Calculated properties

rev-vdW-DF2 run on Cl6 Ge1 Mn2 [No. 162] finished: modulus of rigidity (Hill average) = 11.47 GPa, Young's modulus (Voigt–Reuss–Hill average) = 29.49 GPa, elastic stiffness c11 = 60.53 GPa, elastic stiffness c12 = 20.01 GPa, elastic stiffness c13 = 10.83 GPa, elastic stiffness c33 = 24.96 GPa
DD-RSH-CAM run on SiS2 [I-42d], at 6 GPa finished: calculated direct band gap = 3.895 eV
PET-MAD-S 1.6 (machine-learned potential) run on Ca2 In1 [No. 62], (001) biaxial strain, ε = +2% finished: mean atomic volume = 32.9 Å3/atom [experiment: unstrained Ca2 In1 (Pnma): volume = 32.53 Å³/atom (diffraction)]
r2SCAN run on hexagonal delafossite YCuO2, (0001) biaxial strain, ε = -1.5% finished: median energy of optical excitations = 6.883 eV, E_strained − E_unstrained = 4.725 meV per atom, mean in-plane stress σ_∥ (positive = tensile) = -3.096 GPa
r2SCAN run on Ta4Cu [I4/m] finished: bulk modulus = 193 GPa
PBEsol run on V3Fe2 [P4/mmm] (remark: doubtful) finished: magnetic moment = 0.21 μB/atom
r2SCAN run on Zr4HfTaMo2C8 [C2/m], -2% biaxial strain in the (001) plane finished: longest Zr–neighbour distance in the first coordination sphere = 2.317 Å, strain perpendicular to the (001) plane = 1.236 %
PBEsol run on As1 Fe1 O4 [No. 5] finished: crystallographic density D_x = 2.948 g/cm3, avg. NN distance r_NN = 1.733 Å, a = 7.455 Å, b = 7.876 Å, cell parameter along the c axis = 5.271 Å, angle β between the conventional lattice vectors a and c = 134.9 degrees [experiment: As1 Fe1 O4 (monoclinic, P21/c): density = 4.32 g/cm³ (single crystal, specific gravity)]
SevenNet-0 (machine-learned potential) run on ScZrTaO6 [P-31c] finished: bulk modulus = 152 GPa
PBEsol run on NbWRh6 [P-3m1] finished: formation enthalpy = -0.43 eV atom⁻¹
r2SCAN run on Cd2 N2 Sr1 [No. 164] finished: elastic stiffness c44 = 61.07 GPa, ν_VRH = 0.268, longitudinal acoustic velocity (polycrystalline average) = 5.009 km s⁻¹, polycrystalline shear wave velocity = 2.821 km s⁻¹, Θ_D (elastic) = 365.8 K
HSE06+D3 run on C8H10 [No. 61], (100) biaxial strain, ε = -1.5% (remark: without LO-TO splitting) finished: highest-frequency Γ mode without LO–TO splitting = 3440 cm⁻¹
r2SCAN run on Cs1 K5 P2 [No. 156] (remark: without LO-TO splitting) finished: highest-frequency Γ mode without LO–TO splitting = 170 cm⁻¹
PBEsol run on Au4 Cu3 Pt1 [No. 47], cell parameters taken from NiAu4Cu3 finished: bulk modulus = 236 GPa
WC run on L10 VRh finished: D(E) averaged from about 0.2 eV below to about 0.2 eV above E_F = 1.084 states/eV per atom, average Fermi velocity = 4.414 10⁵ m/s
MN12-SX run on Mo2 Nb1 S3 Se3 [No. 156] finished: D(E) averaged from about 0.2 eV below to about 0.2 eV above E_F = 0.219 states/eV per atom
HSE06 run on In3 O14 Si2 Ta1 Zn3 [No. 150] finished: crystallographic density D_x = 5.880 g/cm3, avg. NN distance r_NN = 1.840 Å, a = 7.978 Å, cell parameter along the c axis = 5.132 Å, avg. NN distance at the In site (4 neighbors) = 2.090 Å
MACE-MPA-0 (machine-learned potential) run on rhombohedral AgBiSe2 [R-3m] finished: mean atomic volume = 25.3 Å3/atom [experiment: volume = 24.77 Å³/atom (diffraction)]
r2SCAN run on Mg1 O3 V1 [No. 63], -3% (010) biaxial strain, out-of-plane dimension fixed finished: magnetic moment = 0.20 μB/atom
r2SCAN run on Ca3 O12 Sr1 Ti4 [No. 38] finished: mean atomic volume = 11.4 Å3/atom
PBEsol run on FeAgCu2 [I-4m2] finished: magnetic moment = 0.71 μB/atom
r2SCAN+D3(BJ) run on Ga5N2PSb2 [R3m] finished: D(E) averaged from about 0.2 eV below to about 0.2 eV above E_F = 0.133 states/eV per atom
optPBE-vdW run on Ca1 Hf1 K2 Se4 [No. 10] finished: calculated direct band gap = 0.944 eV
r2SCAN run on N2 Ti1 Zr1 [No. 12], cell parameters taken from HfZrN2 finished: avg. NN distance r_NN = 2.225 Å, avg. NN distance at the Ti site (6 neighbors) = 2.246 Å